Simulation summary

[EAM (force field)] hexagonal AlTi in P-6m2, (0001)-plane biaxial strain: -3% (remark: without LO-TO splitting): top zone-centre optical mode = 289 1/cm
[DFT-PBE] rhombohedral AgPt in R-3m, lattice fixed to that of NiAg: mean nearest-neighbor separation = 2.713 Å, average Pt-site bond length (12 nearest neighbors) = 2.727 Å
[DFT (LDA)] delta-NW in P-6m2, (0001)-plane biaxial strain: -1.5%: volume = 10 A^3/atom [experiment: unstrained NW (P-6m2): volume 10.23 Å³/atom (diffraction)]
[rev-vdW-DF2] rhombohedral C in R-3m, (0001) biaxial strain, ε∥ = -3%, ε⊥ = 0: calculated band gap Eg = 0.0 eV [experiment: unstrained C (diamond, Fd-3m): band gap 5.45 eV]
[DFT-PBEsol] orthorhombic ordered Hf0.75Zr0.25O2 in Amm2: volume = 11 A^3/atom
[DFT-PBEsol] orthorhombic Hf2KO6Ti in Amm2: formation enthalpy = -3.0 eV per atom
[DFT-PBEsol] TiSi in Cmmm: volume = 14 A^3/atom
[DFT-PBEsol] 6H-SZn in P63mc, P63mc starting geometry (form 1): volume = 19 A^3/atom [experiment: SZn (4-layer polytype, P63mc): volume 19.81 Å³/atom (diffraction)]
[PBE+U] monoclinic GaMnNbO5 in C2/c: formation enthalpy = -2.5 eV per atom
[PBE+D3] Cd5S4Se in R3m, +1.6% biaxial strain in the (10-10) plane, other dimensions held: electron effective mass m* = 0.10 m₀
[DFT-PBEsol] matlockite (PbFCl) in P4/nmm, at 4 GPa: unit cell dimension a = 3.994 Å, cell parameter along the c axis = 7.020 Å, ρ_calc = 7.759 g/cm3, mean nearest-neighbor separation = 2.659 Å, minimum distance from Pb to its nearest neighbors = 2.488 Å, longest Pb bond length in the first coordination shell = 2.488 Å [experiment: PbFCl (P4/nmm) at ambient pressure: a = 4.106, c = 7.226 Å (diffraction); PbFCl (tetragonal, P4/nmm) at ambient pressure: density 7.05 g/cm³ (298 K)]
[DFT (LDA)] BN in P-6m2: bulk modulus = 146 GPa [experiment: BN (zincblende, F-43m): bulk modulus 382 GPa (angle-dispersive XRD)]
[DFT-PBEsol] trigonal ordered HgS0.5Te0.5 in P3m1, (0001) biaxial strain, ε∥ = +1%, ε⊥ = 0 (remark: without LO-TO splitting): top zone-centre optical mode = 230 1/cm
[MACE-MPA-0 (machine-learned potential)] trigonal MoNiP2 in P-3m1, (0001)-plane biaxial strain: +0.8%: volume = 13 A^3/atom
[SevenNet-l3i5 (machine-learned potential)] trigonal Cd2MgS2Se in P3m1: volume = 26 A^3/atom
[DFT-PBE] tetragonal I4Li2Mg in P-42m: electron effective mass m* = 0.33 m₀